{"compound": "tetragonal thallium indium ditelluride", "space_group": "No. 140", "system": "at 4.5 GPa", "method": "DFT-PBEsol", "volume [Å³/atom]": 27.8, "lab value": "TlInTe2 (I4/mcm) at ambient pressure: volume = 32.38 Å³/atom (diffraction)"}